DFT results

| compound | symmetry | system | functional | remark | result | experiment |
|---|---|---|---|---|---|---|
| AcP (actinium phosphide) | R$\bar{3}$m | - | the study of doping limits (r2SCAN, against HSE06's band edges) | - | p-type doping limit relative to the valence band maximum 0.19 eV; n-type doping limit below the conduction band minimum -1.50 eV | - |
| Al$_2$YLuO$_6$ | Pmn2$_1$ | - | HSE06 | - | calculated E$_g$ 7.67 eV | - |
| (0001) DyGeSe$_3$ surface | R$\bar{3}$ | - | r2SCAN+rVV10 | - | E$_{surf}$ 0.14 J/m^2 | - |
| C4NbTi2W | P63/mmc | dilute Cu solute | r²SCAN | - | solution enthalpy ΔH$_{sol}$ of copper 2.89 eV; solution energy of Cu at the solubility limit 2.89 eV; volume change per Cu solute atom 8.4 Å^3; ΔH$_{sol}$(saturation) − ΔH$_{sol}$(elemental reference) 0.00 eV | - |
| AgAu3Sc4O8 | R-3m | - | HSE06 | - | ΔH$_f$ -2.35 eV atom⁻¹ | - |
| Tl11Sr12AuBr24Cl12 | Imm2 | - | r2SCAN+rVV10 | with spin-orbit coupling | energy relative to the most stable decomposition products 72 meV atom⁻¹ | - |
| RhAuS$_2$ | R3m | - | r2SCAN+rVV10 | - | atomic volume 17.7 Å³ per atom | - |
| ReWSi$_4$ | P4/mmm | - | r²SCAN | - | shear modulus μ 165 GPa; elastic modulus 403 GPa | - |
| (010) Rh$_2$BeO$_4$ surface | Pnma | - | r²SCAN | may be polar | E$_{surf}$ 2.27 J/m^2 | - |
| Ba$_2$Ge | Pnma | - | r²SCAN | - | shear modulus μ 12 GPa; elastic modulus 32 GPa | - |
| ZnCdCuTe$_3$ | P$\bar{3}$m1 | - | r2SCAN+rVV10 | - | calculated E$_g$ 0.00 eV | - |
| Ni5Pt6 | P1 | - | r²SCAN | - | D$_{calc}$ 16.38 g/cm^3; energy relative to the most stable decomposition products 48 meV atom⁻¹; cohesive energy (E$_{coh}$) 5.30 eV atom⁻¹; density of states at the Fermi level 0.79 per eV per atom | - |
| Ta$_{16}$RbSi$_4$Te$_{16}$ | P4/m | - | r2SCAN+rVV10 | - | ΔH$_f$ -0.60 eV atom⁻¹ | - |
| LiCa2ICl3F | P-1 | - | r2SCAN+rVV10 | - | shear modulus μ 5 GPa; elastic modulus 14 GPa | - |
| ordered Ni$_2$Ge$_{0.5}$Si$_{0.5}$ | Pnma | - | r²SCAN | - | atomic volume 11.4 Å³ per atom | - |
| In$_7$Sc$_6$BaTe$_{14}$ | R$\bar{3}$ | - | r2SCAN+rVV10 | - | bulk modulus B 36 GPa | - |
| Sc$_{11}$AcTe$_{12}$ | P$\bar{3}$1m | spin polarisation off | r2SCAN+rVV10 | - | D$_{calc}$ 5.86 g/cm^3; cohesive energy (E$_{coh}$) 4.67 eV atom⁻¹; density of states at the Fermi level 0.749 per eV per atom | - |
| Be$_2$GeSiP$_4$ | I$\bar{4}$ | - | a search for surface states (r2SCAN) | may differ on a face or cut of like energy | calculated energy depth to which empty surface states extend into the bandgap 0.32 eV; calculated band gap narrowing due to occupied surface states 0.00 eV; calculated total extent of surface states into the band gap 0.32 eV | - |
| (20$\bar{2}$3) Co$_3$Nb$_2$Ge surface | P6$_3$/mmc | - | r²SCAN | - | E$_{surf}$ 2.54 J/m^2 | - |
| ZnNH$_2$F | P2$_1$2$_1$2$_1$ | - | HSE06 | - | atomic volume 11.7 Å³ per atom | - |
| BiGdO$_3$ | Ama2 | - | HSE06 | - | calculated E$_g$ 2.15 eV | BiGdO3 (fluorite-type cubic, Fm-3m): band gap 2.25 eV (powder, UV-Vis diffuse reflectance) |
| Sn$_8$In$_3$Rh$_9$K$_3$ | R$\bar{3}$m | - | r2SCAN+rVV10 | - | D$_{calc}$ 7.20 g/cm^3; energy relative to the most stable decomposition products 106 meV atom⁻¹; cohesive energy (E$_{coh}$) 4.32 eV atom⁻¹; density of states at the Fermi level 0.48 per eV per atom | - |
| (10$\bar{1}$4) NdNaS$_2$ surface | R$\bar{3}$m | - | r2SCAN+rVV10 | - | E$_{surf}$ 0.59 J/m^2 | - |
| Zr3WRe5 | R-3m | - | the RPA on formation and cohesion (on r2SCAN's orbitals) | from hcp Zr | energy of formation from the elements within the RPA -0.32 eV atom⁻¹ | - |